r2SCAN run on Hf4Al3 in Cmmm, No. 65 finished: lattice parameter a = 5.325 Å, cell length b = 9.224 Å, lattice parameter c = 5.405 Å
r2SCAN run on β-Bi2Ti4O11, Cd on the Bi site (Cd_Bi), 1 out of 6 finished: lattice parameter a = 14.76 Å, cell length b = 3.757 Å, lattice parameter c = 10.15 Å, average nearest-neighbor distance at the 5-coordinate dopant site = 2.345 Å, ΔV_atom/V_atom = 0.112 %
PBEsol run on Hf2Ir2CoNiAl2 in P-4m2, No. 115 finished: lattice parameter a = 4.352 Å, lattice parameter c = 6.174 Å
PBEsol run on MgFeIr2 in P4/mmm, No. 123, Co on the Fe site (Co_Fe), 1 out of 8 (remark: doubtful) finished: lattice parameter a = 2.735 Å, lattice parameter c = 7.355 Å, average nearest-neighbor distance at the 12-coordinate dopant site = 2.594 Å, ΔV_atom/V_atom = -0.232 %
HSE06 run on Sr2GeO4 in P21/c, Bi substituting for Sr (8-fold site), 1 in 8 finished: lattice parameter a = 5.917 Å, cell length b = 7.284 Å, lattice parameter c = 11.17 Å, average nearest-neighbor distance at the 8-coordinate dopant site = 2.737 Å, ΔV_atom/V_atom = 2.917 %
r2SCAN run on ordered Mg0.125Cd0.875Te in I-42m, No. 121, vanadium on the Cd site (site 3 of 3), 1 out of 14 finished: lattice parameter a = 6.558 Å, lattice parameter c = 25.94 Å, average nearest-neighbor distance at the 4-coordinate dopant site = 2.762 Å, ΔV_atom/V_atom = -0.608 %
r²SCAN+D3(BJ) run on TaSn3S4Se4 in P2/m, No. 10 finished: lattice parameter a = 6.509 Å, cell length b = 3.697 Å, lattice parameter c = 12.08 Å
r2SCAN run on La2Ir4SbAs3 in P-4m2 finished: lattice parameter a = 4.311 Å, lattice parameter c = 10.47 Å
HSE06 run on Ba3CaTe4 in P2/c, Se substituting for Te (next to 4 Ba and 2 Ca), 4.17% Se finished: lattice parameter a = 8.421 Å, cell length b = 9.731 Å, lattice parameter c = 8.415 Å, average nearest-neighbor distance at the 6-coordinate dopant site = 3.324 Å, ΔV_atom/V_atom = -0.673 %
r2SCAN run on L12-ordered CoPt3, Ta on the Co site (Ta_Co), 1 out of 8 finished: lattice parameter a = 3.885 Å, average nearest-neighbor distance at the 12-coordinate dopant site = 2.756 Å, ΔV_atom/V_atom = 1.142 %
r2SCAN run on ScZrIn in P63/mmc, Zn substituting for In, 1 in 12 finished: lattice parameter a = 5.019 Å, lattice parameter c = 6.157 Å, ΔV_atom/V_atom = -0.733 %
r²SCAN+D3(BJ) run on VOF3 in P21/c, No. 14 finished: lattice parameter a = 5.530 Å, cell length b = 5.062 Å, lattice parameter c = 9.292 Å, density = 3.165 g/cm3, mean nearest-neighbor separation = 1.703 Å, β (conventional cell) = 90.97 degrees; vs measured: a = 5.569, b = 5.007, c = 9.341 Å (single crystal, single-crystal X-ray diffraction, on the paper's own axes); VOF3 (phase not stated): density = 2.459 g/cm³ (293 K, pycnometry)
r2SCAN run on MgCdZn2Se4 in P3m1, Bi substituting for Zn (site 1 of 2), 1 in 8 finished: lattice parameter a = 4.193 Å, lattice parameter c = 13.71 Å, average nearest-neighbor distance at the 4-coordinate dopant site = 2.894 Å, ΔV_atom/V_atom = 3.942 %
r2SCAN run on Sn2GeSi2 in P1, Sb substituting for Sn (site 2 of 4), 1 in 12 finished: lattice parameter a = 4.194 Å, cell length b = 5.967 Å, lattice parameter c = 11.06 Å, average nearest-neighbor distance at the 4-coordinate dopant site = 2.748 Å, ΔV_atom/V_atom = 0.644 %
r2SCAN run on 3R-CuAlO2, Fe on the Al site (Fe_Al), 1 out of 16 finished: lattice parameter a = 2.857 Å, lattice parameter c = 16.95 Å, average nearest-neighbor distance at the 6-coordinate dopant site = 2.007 Å, ΔV_atom/V_atom = 0.900 %
r2SCAN run on cubic GaN, Pt on the Ga site (Pt_Ga), 1 out of 27 finished: lattice parameter a = 4.512 Å, average nearest-neighbor distance at the 4-coordinate dopant site = 2.100 Å, ΔV_atom/V_atom = 0.963 %